Calculated properties

BaSnTe2 (R-3m) by PBEsol → hole eff. mass (directional harmonic avg.) 0.311 m₀, Voigt–Reuss–Hill shear modulus 20.06 GPa, VRH Young's modulus 51.18 GPa, single-crystal elastic constant C11 61.33 GPa, single-crystal elastic constant C12 17.42 GPa
PdNiGe (P4/nmm, tetragonal), +1.5% uniaxial strain along [110] by HSE06 → lowest optical phonon frequency at Γ (imaginary shown as negative) 101.4 cm^-1
TiSi2C3 (Pmm2, orthorhombic) by PBEsol (remark: doubtful: two programs disagree under PBEsol) → me* 0.52 m₀
MnCu (P4/mmm, tetragonal) by PBEsol+DMFT → max. long-lived d moment (PM state) 3.131 Bohr magnetons, largest unscreened (instantaneous) d-shell local moment 3.384 Bohr magnetons
scheelite-type CaWO4, +0.75% biaxial strain in the (001) plane by r2SCAN → atomic volume 13.1 Å3/atom; vs measured: unstrained CaWO4 (I41/a): volume = 13.02 Å³/atom (298 K, diffraction)
Mg2CdHgS2Se2 (Pmm2, orthorhombic), +3% biaxial strain in the (010) plane, other dimensions held by PBEsol → lowest optical phonon frequency at Γ (imaginary shown as negative) 32.62 cm^-1
Lu2C3N6 (R-3c) by r2SCAN → lowest optical phonon frequency at Γ (imaginary shown as negative) 51.91 cm^-1, ε∞ (isotropic average) 3.631, mean long-wavelength refractive index 1.906, ne − no 0.555
TaBiO5 (P4/n, tetragonal) by MACE-MPA-0 (machine-learned potential) (remark: doubtful: the cell is unstable against strain in DFT) → single-crystal elastic constant C11 -29.42 GPa, single-crystal elastic constant C12 82.03 GPa, single-crystal elastic constant C13 38.32 GPa, single-crystal elastic constant C33 164.1 GPa, single-crystal elastic constant C44 -79.74 GPa
Zr3PdPt2Zn3In3 (Imm2, orthorhombic) by HSE06 → mean density of states in a window of roughly ±0.4 eV centred on EF 0.308 states/eV per atom
RhIr2Mg3 (P4/mmm, tetragonal) by TPSS (remark: doubtful: it includes the strain energy of another functional's geometry) → formation enthalpy -0.27 eV/atom
Ga6N2P3As (P3m1, trigonal), +1% biaxial strain in the (0001) plane by PBEsol (remark: without LO-TO splitting) → highest-frequency Γ mode without LO–TO splitting 598 cm^-1
TiMoAlN (P-6m2) by HSE06 → computed band gap Eg 0.00 eV
ZrMnPt (P4/nmm) by PET-OMat-S (machine-learned potential) (remark: not the ground state) → lowest optical phonon frequency at Γ (imaginary shown as negative) 67.98 cm^-1
hcp Cd (P63/mmc), -1.5% uniaxial strain along [11-20] by r2SCAN (remark: doubtful: two programs disagree under PBEsol) → lattice constant c 5.744 angstrom, strain averaged over the two transverse directions 0.765 %; vs measured: unstrained Cd (hcp, P63/mmc): a = 2.979, c = 5.619 Å
HfIrCu (Cmcm, orthorhombic), -2.25% biaxial strain in the (010) plane, other dimensions held by r2SCAN → lowest optical phonon frequency at Γ (imaginary shown as negative) 87.78 cm^-1
K2SnBrI3 (Immm) by PBEsol (remark: doubtful) → ε∞ (isotropic average) 6.198, mean long-wavelength refractive index 2.490
In2GaP2As (I-4m2), +3% biaxial strain in the (001) plane, other dimensions held by GFN1-xTB (tight binding) → strain-induced change in total energy 18.68 meV per atom, mean in-plane stress σ∥ (positive = tensile) 3.691 GPa
CuScCl4 (I-4, tetragonal) by vdW-DF3-opt2 → computed min. direct gap 2.425 eV
ZrRhNiCu (Pmmm), +1.5% uniaxial strain along [001] by WC → mean density of states in a window of roughly ±0.2 eV centred on EF 0.267 states/eV per atom, ⟨vF⟩ 3.232 10⁵ m/s
TaHfInC (P-6m2), on the lattice of TaNbInC by HSE03 → computed band gap Eg 0.00 eV
zinc-blende CoN, at 9 GPa by HSE06 → mean density of states in a window of roughly ±0.2 eV centred on EF 0.571 states/eV per atom, ⟨vF⟩ 6.022 10⁵ m/s
BaAuPb3 (I4mm) by LDA → mean density of states in a window of roughly ±0.2 eV centred on EF 0.355 states/eV per atom
ScOBr (Pmmn) by HSE06+D3(BJ) → computed band gap Eg 4.85 eV
YTlSe2 (P63/mmc) by PBEsol → formation enthalpy -1.37 eV/atom
CdZn3Hg2S5Se (Cm, monoclinic) by PBEsol → hole eff. mass (directional harmonic avg.) 0.180 m₀, Voigt–Reuss–Hill shear modulus 22.13 GPa, VRH Young's modulus 59.71 GPa, VRH Poisson's ratio 0.349, isotropic aggregate VP 4.041 km s⁻¹
RbCdYF6 (P312, trigonal) by SevenNet-0 (machine-learned potential) → atomic volume 21.3 Å3/atom
InGa4P2Sb3 (I-4m2, tetragonal) by MACE-MPA-0 (machine-learned potential) → lowest optical phonon frequency at Γ (imaginary shown as negative) 48.80 cm^-1
LaPdCo4 (Cmmm, orthorhombic) by MACE-MPA-0 (machine-learned potential) → formation enthalpy -0.17 eV/atom
Ge2C3 (R3m, rhombohedral) by GFN1-xTB (tight binding) → atomic volume 11.1 Å3/atom
Ti3Se2Te4 (P-3m1, trigonal) by rev-vdW-DF2 → mean density of states in a window of roughly ±0.2 eV centred on EF 0.510 states/eV per atom
MgCuP (P-62m) by vdW-DF3-opt1 → formation enthalpy -0.45 eV/atom
CsIrSe2 (P63/mmc, hexagonal) by rSCAN → formation enthalpy -0.70 eV/atom